DSH gives 9R-barium germanate a computed smallest direct gap of 5.441 eV.
DFT (r2SCAN) predicts that Ta5C6 (Cmmm) (remark: doubtful: the cells may differ in a second way, such as a distortion that only some of them made, so their differences needn't come from the stated change) has a density of 12.22 g/cm³ and a lattice constant b of 28.50 Å.
DFT-PBEsol predicts that Hg4Mg2SeTe5 (Cm) has a volume of 33.0 Å³ per atom.
DFT (r2SCAN) gives ordered NiSi0.25Ge0.75 (Pm) a lattice constant a of 5.288 Å, a lattice constant b of 3.395 Å, a lattice constant c of 5.764 Å, a density of 7.714 g/cm³, a mean distance to the nearest neighbour of 2.310 Å and a β of the conventional cell of 90.02 °.
DFT (r2SCAN) predicts that L12 Pt3Ag (Pm-3m) has a volume of 15.7 Å³ per atom. Experimentally, it has a volume of 14.83 Å³/atom (diffraction).
HISS predicts that Li3PSe4 (lithium tetraselenophosphate) (Pmn2_1) (biaxial ε_∥ = -2.4%, (010) plane) (remark: doubtful) has an electron effective mass of 0.70 electron masses.
rev-vdW-DF2 gives Sn3S2Te4 (P3m1) (+3% [11-20] uniaxial strain) a density of states within about 0.2 eV of the Fermi level of 0.435 states/eV per atom and a uniaxial stress, positive in tension of 0.867 GPa.
DFT (r2SCAN) predicts that Fe3Pt2PdNi6 intermetallic (Pmm2) (remark: doubtful: it includes the strain energy of another functional's geometry) has a formation energy of -0.18 eV per atom.
DFT (r2SCAN) predicts that SrLa2HfO6 (strontium lanthanum hafnium oxide) (R-3) has an electron effective mass of 0.60 electron masses.
DFT (r2SCAN) gives Ni10HgAu intermetallic (C2/m) a density of states within about 0.4 eV of the Fermi level of 1.045 states/eV per atom, a spin polarisation near the Fermi level of -68.96 % and a largest spin moment on one atom of 0.758 μB.
DFT-PBEsol predicts that In6GaP2Sb5 (R3m) has a formation energy of -0.05 eV per atom.
DFT (LDA) predicts that Heusler FeCo2Ge (Fm-3m) (remark: doubtful: the average over energy may be far from the value at the Fermi level itself, and can even change the other way) has a density of states within about 0.2 eV of the Fermi level of 1.472 states/eV per atom.
DFT (r2SCAN) predicts that Hf5Ge3 (hafnium germanide) (P6_3/mcm) has a volume of 18.9 Å³ per atom.
r²SCAN+rVV10 predicts that SnPbSeTe (P4/nmm) (biaxial ε_∥ = -1.5%, (001) plane) (remark: doubtful) has a refractive index at 589 nm of 4.419 and an extinction coefficient at 589 nm of 3.270.
PBEsol+DMFT predicts that Zn2V3MnO8 (zinc vanadium manganese oxide) (R-3m) (biaxial ε_∥ = +0.75%, (0001) plane) has a largest lasting moment of a d shell in the paramagnet of 4.604 μB and a largest instantaneous moment of a d shell of 4.650 μB.
hybrid DFT (HSE06) gives BiO2 (bismuth dioxide) (C2/c) a computed band gap of 2.28 eV. As measured, BiO2 (C2/c) has an optical gap of 2.0 eV (at an unstated temperature).
HSE06+D3 gives PS3F (Pc) (+2.4% biaxial strain in the (100) plane) a volume of 24.8 Å³ per atom.
PET-MAD-S 1.6 (machine-learned potential) predicts that Pb4Si7C (P3m1) has a formation energy of 0.70 eV per atom.
DFT-PBEsol gives SiO2 (silica) (Cc) (+1.5% biaxial strain in (001), no Poisson relaxation) an energy relative to the unstrained cell of 0.984 meV/atom and a mean in-plane stress, positive in tension of 0.965 GPa.
hybrid DFT (HSE06) predicts that AuSnSb (gold tin antimonide) (P2_13) (biaxial ε_∥ = +3%, (001) plane) has a computed band gap of 0.00 eV.
DFT (LDA) gives Ca2CrAs3 (P-1) a density of states within about 0.4 eV of the Fermi level of 0.491 states/eV per atom.
DFT (r2SCAN) gives PtCuAl3 (Imm2) a volume of 14.3 Å³ per atom.
hybrid DFT (HSE06) gives ZrPdAuIn (F-43m) (-1% biaxial strain in the (111) plane) a computed band gap of 0.00 eV.
DFT (r2SCAN) predicts that Ga4AlBN6 (R3) has an elastic constant C13 of 105.7 GPa, an elastic constant C33 of 426.6 GPa, an elastic constant C44 of 117.4 GPa, a Poisson's ratio (Hill average) of 0.247, a Vickers hardness (empirical estimate) of 19.88 GPa and a longitudinal speed of sound in a polycrystal of 8.490 km/s.
DFT (LDA) predicts that Rb2CuVCl6 (P-3m1) has a density of states within about 0.2 eV of the Fermi level of 0.682 states/eV per atom, a spin polarisation near the Fermi level of 99.50 % and a largest spin moment on one atom of 1.888 μB.
PET-OMat-S (machine-learned potential) predicts that CoPt2Ni5 intermetallic (I4/mmm) has an elastic constant C44 of 121.3 GPa, a Poisson's ratio (Hill average) of 0.313, a longitudinal speed of sound in a polycrystal of 5.077 km/s, a transverse speed of sound in a polycrystal of 2.649 km/s and an elastic Debye temperature of 383.9 K.
DFT-PBEsol predicts that Ba2ZrSnO6 (barium zirconium tin oxide) (P4/mmm) has an electron effective mass of 0.31 electron masses.
PET-MAD-S 1.6 (machine-learned potential) predicts that WVSe4 (tungsten vanadium selenide) (Cmm2) (remark: doubtful: it includes the strain energy of another functional's geometry) has a formation energy of -0.72 eV per atom.
hybrid DFT (HSE06) gives Ba4PbBr10 (barium lead bromide) (I4/m) a computed smallest direct gap of 4.811 eV.
DFT-PBEsol gives SrLaCuS3 (strontium lanthanum copper sulfide) (Cmcm) (+0.8% [010] uniaxial strain) a volume of 23.0 Å³ per atom.
DFT (r2SCAN) gives Ge3Si2C (Cm) a lattice constant a of 12.28 Å, a lattice constant b of 3.628 Å, a lattice constant c of 5.228 Å, a density of 4.507 g/cm³, a mean distance to the nearest neighbour of 2.139 Å and a β of the conventional cell of 115.1 °.
DFT (r2SCAN) gives KB2SbO6 (R-3) a shear modulus (Hill average) of 39.55 GPa, a Young's modulus (Hill average) of 99.01 GPa, an elastic constant C11 of 205.1 GPa, an elastic constant C12 of 36.77 GPa and an elastic constant C13 of 39.59 GPa.